Simulation summary

With DFT-PBEsol, we obtain for rhombohedral ordered InGa$_{0.5}$Al$_{0.5}$O$_{3}$ (R3, #146) (+1% (11$\bar{2}$0) biaxial strain) an out-of-plane strain ε$_{⊥}$ for the (11$\bar{2}$0) orientation of -0.845 %.

With DFT-r2SCAN, we obtain for orthorhombic lithium hydrosulfide (LiHS) (Ama2, #40) an E − E(Pcca) of 0.010 meV atom⁻¹.

Calculations on GeSi2O6 (C2) (+1.5% biaxial strain in the (010) plane) with rigid-ion Morse (force field) yield a volume of 14.2 Å^3/atom.

Calculations on monoclinic Cu$_{2}$AgCo (P2/m, #10) with EAM (force field) yield a VRH shear modulus G of 31.23 GPa, an isotropic Young's modulus in the Voigt–Reuss–Hill (VRH) scheme of 86.53 GPa, a ν$_{H}$ of 0.386, a longitudinal sound speed in the polycrystalline material of 4.278 km s⁻¹, a polycrystalline shear wave velocity of 1.846 km s⁻¹ and a θ$_{D}$ from elastic constants of 262.0 K.

With DFT-PBEsol, we obtain for hexagonal Co$_{6}$WTa (P$\bar{6}$m2, #187) (ferromagnetic (0001) sheets with alternating magnetization) a magnetic moment per atom of 0.00 Bohr magnetons per atom.

With DFT-PBE, we obtain for monoclinic ordered Hf$_{0.5}$Zr$_{0.5}$NbO$_{4}$ (Pm, #6) a ΔH$_{f}$ of -2.89 eV per atom.

With r2SCAN+D4, we obtain for trigonal calcium magnesium nitride (CaMg$_{2}$N$_{2}$) (P$\bar{3}$m1, #164) an elastic constant C$_{13}$ of 56.49 GPa, an elastic constant C$_{33}$ of 189.5 GPa, an elastic constant C$_{44}$ of 98.20 GPa, a ν$_{H}$ of 0.201, a longitudinal sound speed in the polycrystalline material of 8.662 km s⁻¹ and a polycrystalline shear wave velocity of 5.297 km s⁻¹.

With DFT-HSE06, we obtain for trigonal ordered Mg$_{0.25}$Zn$_{0.75}$Se (P3m1, #156) (+3% (0001) biaxial strain) a computed band gap of 2.19 eV.

With PBE0@PBE, we obtain for trigonal SnSSe (P3m1, #156) a computed E$_{g}$ (direct) of 2.204 eV.

Calculations on rhombohedral ordered Sn$_{0.125}$Ge$_{0.875}$ (R3m, #160) (-1.5% (0001) biaxial strain) with DFT-PBE yield a volume of 25.5 Å^3/atom.

Calculations on tetragonal InRbS$_{2}$ (I4/mcm, #140) with DFT-r2SCAN (remark: without LO-TO splitting) yield a top zone-centre optical mode of 337 cm^-1.

Calculations on tetragonal Fe$_{2}$CaP$_{2}$ (I4/mmm, #139) with PET-MAD-S 1.6 (machine-learned potential) yield a volume of 14.3 Å^3/atom. In the lab, Fe2CaP2 (I4/mmm) shows a volume of 14.84 Å³/atom (diffraction).

Calculations on tetragonal NbTiN$_{2}$ (P4/mmm, #123) (-2% axial strain in the [100] direction) with rVV10 (remark: doubtful) yield an energy relative to the unstrained structure of 3.808 meV atom⁻¹.

Calculations on orthorhombic In$_{3}$PNSb (Imm2, #44) with PBE+D4 yield a volume of 24.8 Å^3/atom.

With MACE-MPA-0 (machine-learned potential), we obtain for Ta3Nb4WC4 (P3m1) a minimum optical phonon frequency ω$_{min}$ at the Γ point (imaginary modes negative) of 39.99 cm^-1.

With rev-vdW-DF2, we obtain for tetragonal ordered ZnGe$_{1.5}$Sn$_{1.5}$O$_{4}$ (P4mm, #99) (lattice parameters set to Zn$_{2}$Cd$_{3}$Sn$_{3}$O$_{8}$ values) a computed band gap of 1.02 eV.

Calculations on trigonal Cu$_{2}$NiCo$_{2}$ (P3m1, #156) (+1.5% axial strain in the [0001] direction) with WC yield a magnetic moment per atom of 0.76 Bohr magnetons per atom.

With PET-OMat-S (machine-learned potential), we obtain for orthorhombic MgGeSb$_{2}$ (Pna2$_{1}$, #33) a volume of 32.6 Å^3/atom.

Calculations on tetragonal scandium oxide (Sc$_{2}$O$_{3}$) (P4$_{2}$/mcm, #132) with HSEsol yield a computed E$_{g}$ (direct) of 1.683 eV. Experimentally, Sc2O3 (Ia-3) has a band gap of 6.3 eV.

With PET-OMat-S (machine-learned potential), we obtain for hexagonal Cu$_{10}$ScSr (P6/mmm, #191) (+3% axial strain in the [0001] direction) an energy relative to the unstrained structure of 5.147 meV atom⁻¹ and a uniaxial stress (+ tensile, − compressive) of 3.705 GPa.

Calculations on orthorhombic ZrSrSi$_{2}$ (Amm2, #38) (+1% (001) biaxial strain) with DFT-r2SCAN (remark: doubtful: it includes the strain energy of another functional's geometry) yield an energy relative to the unstrained structure of -0.137 meV atom⁻¹.

Calculations on hexagonal InPbNH$_{2}$ (P$\bar{6}$m2, #187) with DFT-HSE06 yield a computed band gap of 0.00 eV.

With DFT-PBEsol, we obtain for hexagonal MoVLa$_{2}$N$_{4}$ (P$\bar{6}$m2, #187) a length of lattice vector a of 3.066 Å, a lattice parameter c of 11.89 Å, a theoretical density of 8.250 g/cc, a mean nearest-neighbour distance of 2.211 Å, a smallest first-neighbour distance of nitrogen of 2.106 Å and a longest N bond length in the first coordination shell of 2.574 Å.

With PW91, we obtain for rhombohedral CSi$_{3}$ (R3m, #160) an electronic DOS in a window of about ±0.2 eV centered on the Fermi energy of 0.182 states/eV per atom and an avg. Fermi velocity v$_{F}$ of 6.299 10⁵ m/s.

With DFT-PBEsol, we obtain for rhombohedral HoLiSe$_{2}$ (R$\bar{3}$m, #166) a magnetic moment per atom of 0.98 Bohr magnetons per atom.

Calculations on 15R-silicon carbide (R3m, #160) with DFT-PBE (remark: doubtful: it includes the strain energy of another functional's geometry) yield a ΔH$_{f}$ of -0.27 eV per atom. In experiments on it, the formation enthalpy is -65.6 kJ/mol (15R, 298 K).

Calculations on orthorhombic ordered Ba$_{0.5}$Ca$_{0.5}$TiO$_{3}$ (Amm2, #38) (-0.5% (001) biaxial strain) with DFT-r2SCAN yield a hole effective mass (harmonic mean over directions) of 1.289 m0, an energy relative to the unstrained structure of 0.851 meV atom⁻¹ and an average in-plane stress (tensile positive) of -1.879 GPa.

Calculations on Sc2In2AlN5 (R3m) with r2SCAN+rVV10 (remark: doubtful: it includes the strain energy of another functional's geometry) yield a ΔH$_{f}$ of -1.16 eV per atom.

Calculations on monoclinic HfSSe (P2/m, #10) (+3% (100) biaxial strain) with DFT (LDA) yield a computed band gap of 0.29 eV.

Calculations on rock-salt CsCl (Fm-3m) with DFT (LDA) yield an electron effective mass of 2.08 m0.

Calculations on LiAg2Al (P4/mmm) with MACE-MPA-0 (machine-learned potential) yield a bulk elastic modulus of 63 GPa.

With GFN1-xTB (tight binding), we obtain for trigonal ordered WSe$_{1.75}$Te$_{0.25}$ (P3m1, #156) (-4.5% (0001) biaxial strain) an energy relative to the unstrained structure of 54.01 meV atom⁻¹ and an average in-plane stress (tensile positive) of -11.24 GPa.